Simulation summary

crystal, symmetry, case, functional, remark, maximum zone-center phonon frequency (no LO-TO splitting) [cm-1], experimental value
Ba3ZnP2O, P4/mmm, -, SevenNet-l3i5 (machine-learned potential), without LO-TO splitting, 396, -
trigonal VSnS₄ (vanadium tin sulfide), #156, -, MACE-MPA-0+D3(BJ) (machine-learned potential), without LO-TO splitting, 361, -
t-Te, -, -, PBE+D3(BJ), without LO-TO splitting, 127, "highest zone-centre phonon = 142 cm⁻¹ (crystalline tellurium, Raman scattering)"
B4 ZnO, -, uniaxially strained by +2.4% along [0001], CHGNet 0.3.0 (machine-learned potential), without LO-TO splitting, 482, "ZnO (P63mc): highest zone-centre phonon = 552 cm⁻¹ (the silent B1 mode, at 10 K, by inelastic neutron scattering, on a single crystal)"
Hf2ZrRuN4, Pmmm, -, PET-OMat-S (machine-learned potential), without LO-TO splitting, 600, -
rhombohedral BiRuO₃ (bismuth ruthenium oxide), #161, -, DFT-PBE, without LO-TO splitting, 520, -
rhombohedral AgAlSSe, #160, "(0001) plane strained biaxially by +3%, remaining dimensions unchanged", DFT-PBEsol, without LO-TO splitting, 494, -
trigonal InGaP₂ (indium gallium phosphide), #156, +1.8% [11̄00]/[112̄0] shear strain, DFT-PBEsol, without LO-TO splitting, 353, "unstrained InGaP2 (alloy, F-43m): highest zone-centre phonon = 372 cm⁻¹ (infrared transmission)"
cubic W-Fe-Al compound WFe₂Al, #225, -, SevenNet-0 (machine-learned potential), not the ground state; without LO-TO splitting, 321, -
trigonal ScGaAl₂N₄ (scandium gallium aluminum nitride), #156, -, DFT-PBE, without LO-TO splitting, 756, -
L12 LuAl3, Pm-3m, -, MACE-MPA-0 (machine-learned potential), without LO-TO splitting, 267, -
1T-PdTe₂, -, 1.5 GPa, DFT-PBEsol, without LO-TO splitting, 188, -
zinc-blende GaSb, F-43m, -, RPBE+D4, without LO-TO splitting, 230, "highest zone-centre phonon = 226 cm⁻¹ (by Raman scattering, on a bulk sample)"
cubic CaTiO₃, #221, -, DFT-PBEsol, without LO-TO splitting, 589, -
cinnabar (HgS), -, "(101̄0) biaxial strain, ε = -2.25%", PBEsol+D3(BJ), without LO-TO splitting, 314, unstrained HgS (P3121): highest zone-centre phonon = 342 cm⁻¹ (Raman and infrared spectroscopy)
hexagonal MoP, -, "(0001) biaxial strain, ε = +1.2%", DFT-PBEsol, without LO-TO splitting, 406, "unstrained MoP (P-6m2): highest zone-centre phonon = 409 cm⁻¹ (single crystal, Raman at room temperature)"
rhombohedral Hg₂PCl, #160, -, PET-MAD-S 1.6 (machine-learned potential), without LO-TO splitting, 302, -
Mg2CdZnO4, P3m1, at 6 GPa, DFT (LDA), without LO-TO splitting, 678, -
tetragonal SrTiO₃ (strontium titanium oxide), #99, -, revPBE+U, without LO-TO splitting, 512, "SrTiO3 (cubic perovskite, Pm-3m): highest zone-centre phonon = 546 cm⁻¹ (earlier experimental reports)"
tetragonal In₃Te₂S, #139, -, DFT-PBEsol, without LO-TO splitting, 198, -
rhombohedral Al₅P₃As₂, #160, -, PET-OMat-S (machine-learned potential), without LO-TO splitting, 449, -
Ni3Al4, C2/m, -, SevenNet-l3i5 (machine-learned potential), without LO-TO splitting, 404, -
orthorhombic In₂GaSb₂As, #44, -, DFT-PBEsol, without LO-TO splitting, 220, -
hexagonal Co-Ag compound CoAg, #194, -, EAM (force field), without LO-TO splitting, 236, -